DFT results

Q: What does PET-OMat-S (machine-learned potential) give for a 2D sheet of SrPbPI?
A: The frequency of the lowest Γ-point optical mode (negative values denote imaginary frequencies) is 48.53 cm-1.

Task: estimate the r2SCAN+rVV10 result for 2H-CrSe2 (+2% biaxial strain in the (0001) plane).
Answer: mean atomic volume 19.5 Å^3/atom

Q: What does PBEsol give for BaTiO3 in Amm2 (+2% biaxial strain in the (010) plane)?
A: The mean atomic volume is 13.3 Å^3/atom.
Measurements on unstrained BaTiO3 (Amm2) find a volume of 12.85 Å³/atom (diffraction).

Q: What does PET-OMat-S (machine-learned potential) give for tetragonal K2LiBiCl6 in P4/mmm (remark: without LO-TO splitting)?
A: The maximum zone-center phonon frequency (no LO-TO splitting) is 245 cm-1.

Q: What does PBE give for trigonal BaCd2P2 in P-3m1?
A: The calculated energy band gap is 0.75 eV.
Measurements on it find a band gap of 1.51 eV (extrapolated with Varshni's formula, for 0 K, by photoluminescence).

Q: What does PBEsol give for hexagonal InAlO3 in P63/mmc?
A: The cell parameter a is 3.256 Å, the c-axis lattice parameter is 11.91 Å, the theoretical density is 5.767 g cm⁻³ and the mean nearest-neighbor separation is 1.940 Å.

Q: What does PET-OMat-S (machine-learned potential) give for monoclinic Hf2VN3 in P21/m?
A: The mean atomic volume is 10.9 Å^3/atom.

Task: estimate the GW (G₀W₀@PBE) result for orthorhombic Li2PbHfSe4 in Pmm2 (at 1 GPa).
Answer: calculated lowest direct bandgap 1.224 eV

Task: estimate the PBE0@PBE result for AlTaO4 in Cmmm.
Answer: calculated lowest direct bandgap 4.455 eV

Task: estimate the PBEsol result for monoclinic NbW2CN2 in Cm (+1.5% biaxial strain in the (001) plane).
Answer: d_max from W to its first coordination shell 2.237 Å and strain perpendicular to the (001) plane -0.977 %

Q: What does r2SCAN give for tetragonal Mg2CdZnO4 in P4mm (remark: doubtful: it includes the strain energy of another functional's geometry)?
A: The formation energy is -2.08 eV per atom.

Q: What does LDA give for Cu2SSe in P3m1?
A: The mean atomic volume is 17.4 Å^3/atom.

Q: What does r2SCANh give for rhombohedral ordered Sc0.6Al0.4N in R-3m?
A: The calculated lowest direct bandgap is 2.648 eV.

Q: What does PBE give for LuNi3Al2 in P6/mmm?
A: The highest spin moment of any atom is 0.000 Bohr magnetons.

Task: estimate the PBE result for trigonal Cd3PSb in P3m1 (at 2 GPa).
Answer: calculated energy band gap 0.00 eV

Q: What does r2SCAN give for tetragonal SrTiO3 in P4mm?
A: The frequency of the lowest Γ-point optical mode (negative values denote imaginary frequencies) is -72.41 cm-1, the average electronic part of the relative permittivity is 5.601, the n∞ (orientational average) is 2.367 and the refractive index difference ne − no is -0.013.
As measured, SrTiO3 (cubic, Pm-3m) has a refractive index of 2.409 (at 589 nm, synthetic). As measured, SrTiO3 (perovskite, Pm-3m) has an electronic permittivity of 5.2. As measured, SrTiO3 (phase not stated) has a size of the birefringence of 0.001 (single crystal, 99% 18O-substituted, ferroelectric, approximate low-temperature maximum, zero field, rotating analyzer).

Task: estimate the PBEsol result for B5P3As2 in R3m (+3% uniaxial strain along [0001]).
Answer: frequency of the lowest Γ-point optical mode (negative values denote imaginary frequencies) 104.5 cm-1, average electronic part of the relative permittivity 9.665, n∞ (orientational average) 3.109 and refractive index difference ne − no 0.099

Q: What does PET-OMat-S (machine-learned potential) give for cubic KLaSnNbO6 in F-43m (at 2.5 GPa)?
A: The mean atomic volume is 13.6 Å^3/atom.

Task: estimate the PBE result for a 2D sheet of As4P3Br3 (+2.4% uniaxial strain along a shortest lattice vector) (remark: doubtful).
Answer: E_vac − E_CBM 4.69 eV

Q: What does SevenNet-0 (machine-learned potential) give for rhombohedral Li2TaPO6 in R-3?
A: The B0 is 196 GPa.

Task: estimate the r2SCAN result for tetragonal Au4NF in I-4m2.
Answer: DOS within ~0.2 eV of EF 0.301 states/eV per atom

Task: estimate the PBE result for rhombohedral TiCrC2 in R-3m.
Answer: DOS within ~0.2 eV of EF 0.475 states/eV per atom and average electron speed at the Fermi level 2.893 10⁵ m/s

Q: What does PBEsol give for monoclinic YGaAl2N4 in C2/m (-1% uniaxial strain along [100])?
A: The calculated lowest direct bandgap is 2.015 eV.

Q: What does PET-OMat-S (machine-learned potential) give for hcp Ag (-1% biaxial strain in the (0001) plane)?
A: The mean atomic volume is 17.7 Å^3/atom.
Experimentally, unstrained Ag (P63/mmc) has a volume of 17.81 Å³/atom (diffraction).

Task: estimate the PBEsol result for C15 YIr2 in Fd-3m (-1.5% biaxial strain in the (001) plane).
Answer: frequency of the lowest Γ-point optical mode (negative values denote imaginary frequencies) 53.82 cm-1

Q: What does PBEsol give for collapsed tetragonal CaFe2As2 in I4/mmm?
A: The DOS within ~0.2 eV of EF is 0.481 states/eV per atom.

Q: What does PET-OMat-S (machine-learned potential) give for trigonal Ge11C in P3m1?
A: The mean atomic volume is 22.0 Å^3/atom.

Task: estimate the PBEsol result for hexagonal ordered Si0.25Ge0.75 in P-6m2 (+2% uniaxial strain along [1-100], other dimensions held).
Answer: mean nearest-neighbor separation 2.431 Å, distance from germanium to the closest atom in its first coordination shell 2.437 Å and d_max from Ge to its first coordination shell 2.482 Å

Task: estimate the PBE result for cubic TlO4Cl in F-43m (+3% biaxial strain in the (001) plane, other dimensions held).
Answer: elastic strain energy 1.767 meV atom⁻¹ and average of the two in-plane principal stresses (tension taken as positive) 0.664 GPa

Q: What does PBEsol give for a 2D sheet of ordered AlSe0.5S0.5 (+2% biaxial strain in its plane)?
A: The E_vac − E_CBM is 4.09 eV.

Task: estimate the SevenNet-0+D3(BJ) (machine-learned potential) result for tetragonal CsRbSn2Cl6 in P4/mmm (at 3 GPa).
Answer: mean atomic volume 30.5 Å^3/atom

Task: estimate the SevenNet-l3i5 (machine-learned potential) result for Pb2BiTaO6 in I4/m.
Answer: frequency of the lowest Γ-point optical mode (negative values denote imaginary frequencies) -119.0 cm-1